DFT results

ZrCl₂, 2D sheet by DFT (r2SCAN) → ionization potential 4.72 eV
C (Fd3̄m) by GFN1-xTB (tight binding) → Vickers hardness (empirical estimate) 76.75 GPa, longitudinal speed of sound in a polycrystal 18.36 km/s, transverse speed of sound in a polycrystal 11.91 km/s, elastic Debye temperature 2195 K [expt.: microindentation hardness 100 GPa (diamond), longitudinal speed of sound 18 km/s (diamond, 293 K), transverse speed of sound 12300 m/s (diamond), Debye temperature 2230 K (diamond, limit as T approaches 0 K)]
GaScN₂ (R3̄m) by GW (G₀W₀@PBE) → theoretical band gap 2.59 eV
hcp Ir (P63/mmc) by DFT (PBEsol) → density of states within about 0.2 eV of the Fermi level 1.154 states/eV per atom, mean Fermi velocity 5.381 10⁵ m/s
SnZrBa₂O₆ (Fm3̄m), +1.5% axial strain along [111] at fixed cross-section by rigid-ion Morse (force field) → energy relative to the unstrained cell 2.828 meV/atom, uniaxial stress, positive in tension 4.129 GPa
NaInS2 (R-3m) by DFT (LDA) → theoretical band gap 1.70 eV [expt.: band gap 2.3 eV]
Zn₂MgO₃ (P3̄m1), at a pressure of 9 GPa by HSEsol → theoretical smallest direct gap 3.720 eV [expt.: Zn2MgO3 (alloy, P63mc): band gap 3.99 eV (film, optical transmission)]
Co₃LaSi₂ (P6/mmm) by SevenNet-l3i5 (machine-learned potential) → formation energy -0.66 eV/atom
Ga₂SrLi₂ (I4/mmm), (001)-plane biaxial strain: +1% by DFT (PBEsol) → lattice constant a 4.843 Å, lattice constant c 9.232 Å, density 3.696 g/cm³, mean distance to the nearest neighbour 2.697 Å, longest distance from Ga to its first shell of neighbours 2.661 Å, strain normal to the (001) plane -0.590 %
NiPdPt2Co4O8 (C2/m) by DFT (PBE) (remark: doubtful) → magnetic moment 0.04 μB/atom
Ti₂Pb₂P₃Cl₃ (P6̄m2) by DFT (PBE) → volume 21.3 Å³/atom
YLiS₂ (R3̄m) by HSE06@PBE → theoretical smallest direct gap 4.047 eV
Pb₄SSeTe₂ (Pmm2), (001)-plane biaxial strain: +1.6% by DFT (PBEsol) (remark: doubtful: the gap is so narrow that the bands may be inverted) → hole mass (harmonic mean over directions) 0.104 m_e
SnSi₄C₅ (R3m) by PET-MAD-S 1.6 (machine-learned potential) → volume 11.5 Å³/atom
TaNbP2 (Imm2), +1% biaxial strain in the (010) plane, other dimensions held by PET-OMat-S (machine-learned potential) (remark: without LO-TO splitting) → highest zone-center phonon 374 cm-1
Ti₂Zr₃O₁₀ (C2/m) by SCAN → hole mass (harmonic mean over directions) 0.966 m_e
L12 TiNi3 (Pm-3m) by EAM (force field) → longitudinal speed of sound in a polycrystal 5.385 km/s, transverse speed of sound in a polycrystal 2.806 km/s, elastic Debye temperature 406.1 K
NiMn₃P₂ (Pmc2₁) by DFT (PBE) → magnetic moment 0.00 μB/atom
K2TaNbO6 (P4mm) by DFT (PBE) (remark: doubtful) → hole mass (harmonic mean over directions) 1.536 m_e
HfNb4N5 (Immm), at 10 GPa by r²SCAN+rVV10 → density of states within about 0.2 eV of the Fermi level 0.327 states/eV per atom
Tc₂ThSi₂ (I4/mmm), (001)-plane biaxial strain: -0.8% by r²SCAN+SOC → volume 17.7 Å³/atom
Zr3NbTi4Si8 (Pmm2), -1.6% biaxial strain in the (001) plane by MACE-MPA-0 (machine-learned potential) → energy relative to the unstrained cell 7.895 meV/atom, mean in-plane stress, positive in tension -5.063 GPa
Bi₂CoGeO₆ (R3), (0001)-plane biaxial strain: -0.75% by LDA+U → magnetic moment 0.30 μB/atom
MgCdZn3Te5 (R3m) by MACE-MPA-0+D3(BJ) (machine-learned potential) → volume 30.8 Å³/atom